Calculated properties

- PtCuAl4 (I422), (100) surface, 6.1 Å film: MS2 work function 4.5 eV
- KAgSb2S4 (C2, No. 5): PBE formation energy -0.4 eV per atom
- ZnGeFe4O8 (F-43m, No. 216): PBEsol volume 11 Å³ per atom
- Cd2SSe (P4/mmm): WC (remark: doubtful) density of states within about 0.2 eV of the Fermi level 0.115 states/eV per atom
- rock-salt AlN (110) surface, 10.0 Å thick film: PET-MAD-S 1.6 (machine-learned potential) surface energy 3.4 J/m²
- Si3As4 (P-43m, No. 215): r2SCAN formation energy -0.1 eV per atom
- FeNiB2 (Amm2): PBEsol formation energy -0.4 eV per atom
- Cs2AgGaCl6 (11-20) surface (P-3m1, No. 164), 14.8 Å thick film: HSE06 ionization potential 6.6 eV
- β-CdH2O2, atomically thin sheet, number of layers: 1: rev-vdW-DF2 computed band gap 2.1 eV [experiment: CdH2O2 (P-3m1): band gap 4.45 eV (nanostructure, 40 nm, optical absorption)]
- cubic AlSb: HSE06@PBE computed band gap 1.7 eV [experiment: band gap 1.58 eV (indirect)]
- HfSnMoS6, Ga(Sn) defect in a sheet, substitution level 1/4: PBEsol lattice constant a 6.174 Å, height between the outermost atoms 3.215 Å, mean distance from the doped site to its 6 nearest neighbours 2.606 Å, change in area per atom -1.539 %
- Na5InSe2S2 (P21): r²SCAN+D3(BJ) (remark: doubtful: it includes the strain energy of another functional's geometry) formation energy -1.3 eV per atom
- Bi2Sb2SeTe5, Sn substituting for Sb in a sheet, 1 in 4: LDA work function 5.2 eV
- α-SnSe (Pnma, No. 62): HSE06@PBE computed band gap 1.0 eV [experiment: band gap 0.9 eV (orthorhombic)]
- tetragonal LaC2 (I4/mmm): r2SCAN lattice constant a 3.951 Å, lattice constant c 6.570 Å [experiment: a = 3.934, c = 6.572 Å (CaC2 type, 297 K, neutron diffraction)]
- NbSnS4 (P-3m1, No. 164), Te(S) defect (next to 3 Nb), substitution level 1/16: PBE+D3(BJ) lattice constant a 3.521 Å, lattice constant c 11.67 Å, mean distance from the doped site to its 3 nearest neighbours 2.819 Å, change in volume per atom 2.828 %
- HfO2 (P42/nmc): PBEsol volume 11 Å³ per atom [experiment: HfO2 (P21/c): volume 11.53 Å³/atom (diffraction)]
- InBr (Cmcm, No. 63), S(Br) defect, substitution level 1/12: LDA (remark: doubtful: it includes the strain energy of another functional's geometry) substitution energy 0.8 eV
- ordered In0.5Ga0.5N (P-4m2, No. 115), biaxially strained by -2% in the (001) plane: PBE lattice constant a 3.312 Å, lattice constant c 4.943 Å
- Ca2PtZn (Amm2): LDA density of states within about 0.2 eV of the Fermi level 0.565 states/eV per atom, mean Fermi velocity 4.825 10⁵ m/s
- ordered Hf0.5Ti0.5O2 (100) surface (I-4m2, No. 119), 5.9 Å thick film: LDA+U computed band gap 2.8 eV [experiment: Hf0.5Ti0.5O2 (orthorhombic, Pbcn): optical gap 3.42 eV (nanostructure, nanocrystalline sputtered film, allowed indirect transition, optical transmission)]
- MoSTe (R3m), sheet, 1 layer: HSE06@PBE computed band gap 1.7 eV
- NbB2 (Cmmm, No. 65): PET-OMAD-S (machine-learned potential) volume 9 Å³ per atom
- Zr3WRu2Si3 (Amm2): PBE formation energy -0.8 eV per atom